DFT results

With r2SCAN+rVV10, we obtain for CuSnO3 (space group #4) a mean atomic volume of 11 Å3/atom.

Calculations on Bi4TeS5 (space group #11) with r2SCAN+rVV10 yield a mean atomic volume of 27 Å3/atom.

Calculations on ZrFe4Al8 (space group #139) with r2SCAN yield a mean atomic volume of 14 Å3/atom.

Calculations on Fe2O3 (space group C2/m) with r2SCAN+U yield a mean atomic volume of 11 Å3/atom. As measured, Fe2O3 (R-3c) has a volume of 10.06 Å³/atom (diffraction).